First-principles data

Al₃Ga₄PAs₆ (R3m) was studied in GFN1-xTB (tight binding), where its V/N equals 23 Å³/atom. B₂Al₅P₂As₅ (R3m) was studied in GFN1-xTB (tight binding), where its compression modulus equals 85 GPa. TlRbTe₂ (P6₃/mmc) was studied in GGA-PBEsol (remark: without LO-TO splitting), where its top zone-centre optical mode equals 119 cm^-1. GaAlIn₃As₅ (Cm) (+1% strain along the [010] axis, no transverse cell relaxation) was studied in HSE06@PBE, where its calculated band gap equals 0.8 eV. Within PBE+U, Sr4CoMoO8 (Cmmm) is found to have a V/N of 14 Å³/atom. SnGe₂S₃ (Cm) was studied in GGA-PBEsol (remark: doubtful: it relaxed to a cell whose proportions differ from the given one's by over 8%), where its Θ_D (elastic) equals 271.6 K. hexagonal tantalum disilicide was studied in r²SCAN (remark: doubtful: it includes the strain energy of another functional's geometry), where its E_form equals -0.5 eV/atom. Experimentally, it has a formation enthalpy of -27.7 kcal/mol, or -0.4 eV/atom (C40, 298 K). Sn₂NiCo₃ (Amm2) was studied in PET-OMat-S (machine-learned potential), where its V/N equals 14 Å³/atom. ZnTe (F-43m) (+3.6% biaxial strain in the (001) plane) was studied in PBEsol+D3, where its conduction-band effective mass equals 0.06 m₀. As measured, unstrained ZnTe (F-43m) has an electron mass of 0.13 m_e. Zn₈Se₂Te₃S₃ (Pm) was studied in GGA-PBE, where its calculated lowest direct band-gap energy E_dir equals 0.838 eV. Within r²SCAN, Ga₅InN₆ (P3m1) ((0001) biaxial strain, ε = +3%) is found to have a harmonic average of the effective mass of holes over crystal directions of 0.583 m₀, an E_strain of 24.68 meV per atom and a mean in-plane normal stress in the tension-positive convention of 10.45 GPa. Within r2SCAN+D3(BJ)-ATM, AgLaOTe (P3m1) is found to have a V/N of 26 Å³/atom. IrTiO₃ (R3c) (at 5 gigapascals) was studied in r²SCAN, where its DOS near E_F (about ±0.2 eV) equals 0.507 states/eV per atom, its spin polarisation in the vicinity of the Fermi level equals 97.45 % and its maximum site-projected spin moment equals 0.611 μ_B. Ge₇SSe₃Te₃ (Cm) was studied in r²SCAN, where its density equals 5.481 g/cm³, its mean NN distance equals 2.588 angstrom, its unit-cell parameter a equals 13.68 angstrom, its lattice constant b equals 5.822 angstrom, its lattice parameter c equals 9.028 angstrom and its β (conventional cell) equals 102.1 deg. Within DFT-LDA, Ca₃F₂Br₄ (I4/mmm) is found to have a V/N of 32 Å³/atom. Within GGA-PBEsol, Ag3Sb (Pmm2) is found to have a V/N of 19 Å³/atom. Measurements on Ag3Sb (Pmm2) find a volume of 18.69 Å³/atom (diffraction). Within GGA-PBE, V2OsP2 (Pnnm) is found to have a magnetic moment per atom of 0.0 μB per atom. Within GGA-PBEsol, VMgNaO₄ (Cmcm) (+2% uniaxial strain parallel to [001]) is found to have a calculated band gap of 3.6 eV. aluminium nitride (keeping the GaN lattice) was studied in PET-OMAD-S (machine-learned potential), where its compression modulus equals 140 GPa. When unstrained AlN (wurtzite, P63mc) is measured, the bulk modulus is 210 GPa (300 K, adiabatic, derived from single-crystal stiffnesses). Within GGA-PBE, AlCu₂Ag₂ (Immm) is found to have an E_form of 0.0 eV/atom. Al₄NbTi (F222) was studied in GGA-PBE, where its DOS near E_F (about ±0.2 eV) equals 1.039 states/eV per atom, its spin polarisation in the vicinity of the Fermi level equals 11.32 % and its maximum site-projected spin moment equals 0.268 μ_B. Within SCAN, Hg₃Pb₃S₂Se₄ (P4mm) is found to have a calculated band gap of 0.0 eV. Cr2ZrCN2 (I4mm) was studied in WC, where its DOS near E_F (about ±0.2 eV) equals 0.590 states/eV per atom, its spin polarisation in the vicinity of the Fermi level equals 56.28 % and its maximum site-projected spin moment equals 2.595 μ_B. Within rSCAN, NbTiBaKO₆ (F4̄3m) (remark: doubtful: it includes the strain energy of another functional's geometry) is found to have an E_form of -3.1 eV/atom. sarcopside-type Ni3P2O8 (P21/c) (at 9 GPa) was studied in SevenNet-l3i5 (machine-learned potential), where its V/N equals 10 Å³/atom. In the lab, Ni3P2O8 (P21/c) at ambient pressure shows a volume of 10.65 Å³/atom (diffraction). Within GGA-PBEsol, Tl₂Ga₃InP₆ (P4̄m2) is found to have a conduction-band effective mass of 0.03 m₀. Within PET-OMAD-S (machine-learned potential), Ti₃ZnLa₂O₁₀ (I4̄m2) is found to have a V/N of 12 Å³/atom. Within PET-OMat-S (machine-learned potential), HfMoN2 (P-6m2) (-1.6% uniaxial strain along [1-100]) is found to have a V/N of 13 Å³/atom. TaPb₂YO₆ (Amm2) (+3% uniaxial strain parallel to [010]) was studied in GGA-PBE (remark: without LO-TO splitting), where its top zone-centre optical mode equals 776 cm^-1. Within r²SCAN, Ni₃PtGeSi₃ (Pm) (+3% strain along the [100] axis, no transverse cell relaxation) is found to have a DOS near E_F (about ±0.2 eV) of 0.275 states/eV per atom. Within GGA-PBE, TiIr2NbO8 (Cmmm) (at 12 GPa) is found to have a DOS near E_F (about ±0.4 eV) of 0.323 states/eV per atom. SnMg₄SiO₈ (F4̄3m) ((001) biaxial strain, ε = -1.5%) was studied in PBE0@PBE, where its calculated lowest direct band-gap energy E_dir equals 5.580 eV.